Simulation summary

| Compound | Space group | Method | Result | measured |
|---|---|---|---|---|
| Pb$_4$O(BO$_3$)(PO$_4$) | P2$_1$/c | r²SCAN | m$_e$* 0.90 mₑ | - |
| ZrMnP | P21/m | r²SCAN | total magnetic moment per atom 0.25 μ_B/atom | ZrMnP (orthorhombic TiNiSi-type, Pnma): saturation moment per atom = 0.6 μB (2 K, magnetometry) |
| Sm | Fm-3m | r²SCAN | unscreened Drude plasma frequency ħω_p 4.91 eV; lowest plasmon energy ħω_pl 6.80 eV; −ε′/ε″ (633 nm) 0.45; solar absorptance at zero transmittance 36 %; light transmittance τ$_v$ of a 10 nm layer 26 %; average interband dielectric loss factor ε″ over the 800–2500 nm band 35 | - |
| CuNb$_{13}$O$_{33}$ | C2/m | HSE | calculated minimum vertical gap between the valence and conduction bands 2.38 eV; calculated band gap in the presence of spin-orbit coupling 1.94 eV | - |
| ZrMnFe | Amm2 | r²SCAN | Zr 4d contribution to N(E$_F$) in states per eV per Zr atom 0.53; Mn 3d contribution to N(E$_F$) in states per eV per Mn atom 0.51; Fe 3d contribution to N(E$_F$) in states per eV per Fe atom 0.44 | - |
| La$_2$PtGa$_3$ | Pmm2 | r²SCAN | worst-axis resistivity scaling figure of merit ρ$_0$ × λ 26.5 ×10⁻¹⁶ Ω m² | - |
| C24H38Cu4I6N4O4 | P-1 | r²SCAN+rVV10 | Pugh's ratio B/G 2.17; longitudinal sound velocity 2.82 km s⁻¹; transverse speed of sound 1.51 km s⁻¹; average speed of sound 1.68 km s⁻¹; Debye temperature θ$_D$ 224 K; minimum lattice thermal conductivity 0.65 W/m·K | - |
| AgSn | Cmcm | r²SCAN | worst-axis resistivity scaling figure of merit ρ$_0$ × λ 11.5 ×10⁻¹⁶ Ω m² | - |
| In5Ga5Sn | P-6m2 | r²SCAN | C$_{abs}$/V of a small sphere in water (400–700 nm) 3.8 μm²/μm³; C$_{abs}$/V of a small sphere in water (700–1350 nm) 1.1 μm²/μm³ | - |
| HfBe | Cmcm | r²SCAN | density of electronic states at ε$_F$ 0.84 per eV per atom | - |
| TlNp2Br8 | P-1 | r²SCAN+U | saturation magnetisation μ_0M_s 0.24 T; spin polarization at E$_F$ 100 % | - |
| Cs2NaRh3F12 | R-3m | HSE | calculated bandgap 3.37 eV | - |